crystal; symmetry; system; functional; remark; result; lab value
Al3CrCd2O8; #166; -; PET-OMat-S (machine-learned potential); -; "elastic constant C44 60.60 GPa; Poisson's ratio (Hill average) 0.319; longitudinal speed of sound in a polycrystal 7.140 km/s; transverse speed of sound in a polycrystal 3.680 km/s; elastic Debye temperature 549.5 K"; -
FeTi3S6; #148; -; PBEsol; -; volume 15.5 Å³ per atom; -
Fe2AsTe; #194; -; MACE-MPA-0 (machine-learned potential); -; volume 16.4 Å³ per atom; -
Mo2PbAg2O8; #166; -; r2SCAN; doubtful; mean electron effective mass 1.56 electron masses; -
C12Cl8N4S2; #12; at 1 GPa; HSE06+D3; -; calculated smallest direct gap 1.041 eV; -
Sn5Ga2Ti4Ge; #8; -; TM; -; density of states within about 0.4 eV of the Fermi level 0.432 states/eV per atom; -
Sr3Ta2TiO9; P-3m1; -; SevenNet-l3i5 (machine-learned potential); -; "shear modulus (Hill average) 72.19 GPa; Young's modulus (Hill average) 188.7 GPa; elastic constant C11 253.8 GPa; elastic constant C12 109.7 GPa; elastic constant C13 125.7 GPa; elastic constant C33 239.3 GPa"; -
Ag2Cr; #139; -; WC; -; net magnetic moment 0.00 μB per atom; -
CoW4Ta5; #123; -; PET-OMat-S (machine-learned potential); -; volume 16.6 Å³ per atom; -
SnCdAg2SSe3; #38; -; MACE-MPA-0 (machine-learned potential); -; volume 28.2 Å³ per atom; -
Cd8Ge; #139; -; HSE06; -; calculated band gap 0.00 eV; -
Pd2MnGa; Fm-3m; -; PBEsol+DMFT; -; calculated band gap 0.00 eV; -
NbHfBa2Se6; #123; -; SOGGA; -; "reflectance at 589 nm 36.52 %; refractive index at 589 nm 2.321; extinction coefficient at 589 nm 1.897; refractive index at 193 nm 1.548; extinction coefficient at 193 nm 1.647"; -
GaSb; #119; -; PET-MAD-S 1.6 (machine-learned potential); -; elastic Debye temperature 239.9 K; GaSb (F-43m): Debye temperature = 265 K (bulk value)
Cr3HfC2N2; #12; -; PET-OMat-S (machine-learned potential); -; volume 9.5 Å³ per atom; -
AlMg5Ag4; #123; -; PBEsol; -; volume 18.0 Å³ per atom; -
Pb3Mg2Se3S2; #44; +0.75% uniaxial strain along [100]; r2SCAN; -; "hole mass (harmonic mean over directions) 0.302 m_e; energy relative to the unstrained cell 0.330 meV/atom; uniaxial stress, positive in tension 0.585 GPa"; -
La3Au2; P4/mbm; -; WC; doubtful: it includes the strain energy of another functional's geometry; energy relative to the I4/mmm structure -39.69 meV/atom; -
AgY; #63; -; HSE06; -; volume 25.0 Å³ per atom; AgY (Pm-3m): volume = 23.70 Å³/atom (diffraction)
Pt5Ni3; I-4m2; -; EAM (force field); -; bulk modulus 235 GPa; -
AuRhGeS4; Imma; -2.25% biaxial strain in the (100) plane, other dimensions held; r2SCAN; doubtful: two programs disagree under PBEsol; energy relative to the unstrained cell 15.64 meV/atom; -
C7H6P2; P21; -; evGW0@PBEsol; -; calculated band gap 4.26 eV; -
AuCsTeSe2; #15; -; PBEsol; -; mean electron effective mass 0.25 electron masses; -
CsCl-type InLa; #221; -; r2SCAN; -; formation energy -0.64 eV per atom; -
AuNiAg2; #123; at 1.5 GPa; LDA; doubtful: the average over energy may be far from the value at the Fermi level itself, and can even change the other way; density of states within about 0.2 eV of the Fermi level 0.580 states/eV per atom; -
Ga3Ir3Fe3Ti2Hf; #44; -; PBEsol; -; density of states within about 0.4 eV of the Fermi level 0.344 states/eV per atom; -
HgCa2O3; #71; -; LDA; -; elastic Debye temperature 344.6 K; -
CuIn4O7; #12; -; HSE12s; -; density of states within about 0.4 eV of the Fermi level 0.067 states/eV per atom; -
Au5Y2P2; #123; -; r2SCAN; -; formation energy -0.54 eV per atom; -
Al4BPAs4; #44; -; PBEsol; -; hole mass (harmonic mean over directions) 0.253 m_e; -
Au2TiHf; #12; -; r2SCAN; -; "shortest distance from Hf to its first shell of neighbours 2.854 Å; longest distance from Hf to its first shell of neighbours 3.801 Å"; -
TlInF6; #148; -; ωB97X; -; calculated band gap 9.67 eV; -